Simulation summary

At the r²SCAN level, a (121)-oriented Ca₂AuSi₂ surface (Immm, orthorhombic) shows a work function of 3.22 eV.
At the r²SCAN level, Pd6CuTe (C2/m) shows a density of 11.21 g/cm³, an energy above competing phases of 31 meV/atom, a cohesive energy of 4.00 eV/atom and a states at Fermi level of 0.42 per eV per atom.
According to HSE, ZrVO4 (P2/c) has a formation energy of -3.08 eV/atom.
According to GGA-PBEsol, the (10-1) surface of Ni3Sn4 (C2/m) (no spin) has a surface energy of 1.09 J/m2.
At the HSE level, ordered Mg₀.₂₅Zn₀.₇₅O (Pm3̄m, cubic) shows a calculated band gap of 3.05 eV. In the lab, Mg0.25Zn0.75O (alloy, wurtzite, P63mc) shows a band gap of 3.8 eV (film, 300 K, optical absorption).
According to r²SCAN+U, NbV₃O₈ (P2/m, monoclinic) has a formation energy of -2.64 eV/atom.
At the HSE level, Ag₃Cl₂F (I4/mmm, tetragonal) shows a calculated band gap of 2.09 eV.
At the r²SCAN+rVV10 level, Ba₃Sc₄O₉ (R3̄m, rhombohedral) shows a net magnetic moment of 0.00 μB/atom.
At the r²SCAN level, BaMg₃TiN₄ (P1̄, triclinic) shows a shear modulus of 68 GPa and a Young's modulus of 169 GPa.
According to AFQMC on cohesion (against r²SCAN), CdAlSbTe (R3m, rhombohedral) has a correction by AFQMC to the cohesive energy of 0.11 eV per atom.
According to r²SCAN, a (011̄8)-oriented Ti₂Co₃Sn₂ surface (R3m, rhombohedral) has a surface energy of 1.84 J/m2.
According to r²SCAN+DMFT on the frontier bands at 600 K, perovskite ScCrO₃ has an instantaneous local moment along one axis by DMFT on the frontier bands of 2.99 μB.
At the r²SCAN level, a (001)-oriented Nb₄BeC₂ surface (Cmcm, orthorhombic) shows a surface energy of 2.81 J/m2.
According to r²SCANh, BaZnOS (Cmcm, orthorhombic) has a formation energy of -2.08 eV/atom.
At the r²SCAN+U+rVV10 level, Mn₂V₃O₈ (C2/m, monoclinic) shows a largest atomic moment of 4.13 μB, a magnetisation of 0.00 T and a lead of parallel spins over the best other order of -4 meV per magnetic atom.
According to GW (G0W0@r²SCAN), rosiaite-type CaSb₂O₆ has a calculated band gap of 5.59 eV. In experiments on it, the band gap is 3.6 eV (layered structure).
According to r²SCAN, VWC (P3m1, trigonal) has a formation energy of -0.33 eV/atom.
At the r²SCAN level, CdGaAlTe₄ (I4̄, tetragonal) shows a net magnetic moment of 0.00 μB/atom.
At the r²SCAN level, a (110)-oriented Ru₅ZnSi₄ surface (P4/mmm, tetragonal) shows a surface energy of 2.01 J/m2.
At the r²SCAN+D4 level, C₄H₆O₃N₂ (P2₁2₁2₁, orthorhombic) shows a bulk modulus of 14 GPa.
According to r²SCAN+U, Rb2Ti4O9 (C2/m) has a bulk modulus of 75 GPa.
According to r²SCAN+rVV10, a (110)-oriented zinc-blende CdTe surface (F4̄3m, cubic) has an ionization energy of 5.52 eV. Measurements on it find an ionisation energy of 5.8 eV ((110) face).
According to r²SCAN, HfPdZn (Pnma, orthorhombic) (no spin) has a density of 11.45 g/cm³, a cohesive energy of 4.52 eV/atom and a states at Fermi level of 0.632 per eV per atom.
According to r²SCAN, FeGaGe (Fddd, orthorhombic) has a shear modulus of 57 GPa and a Young's modulus of 139 GPa.